Calculated properties

crystal & symmetry & case & method & calculated smallest direct gap [eV] & experiment \\
\hline
rutile-type zirconia & - & +3% biaxial strain parallel to (001) & HSE12s & 5.394 & unstrained ZrO2 (monoclinic, P21/c): smallest direct gap 5.3 eV (electron energy loss spectroscopy) \\
CdSiO3 & Ibam & on the lattice of ZnSiO3 & DFT-HSE06 & 4.149 & unstrained CdSiO3 (P21/c): band gap 5.1 eV (powder, 10 K, synchrotron UV-VUV luminescence excitation edge) \\
Cd2HgS2Te & I-4m2 & - & DFT-r2SCAN & 0.533 & - \\
AcScTeO6 & P312 & uniaxial [0001] strain of +2%, laterally clamped & DFT-PBEsol & 2.861 & - \\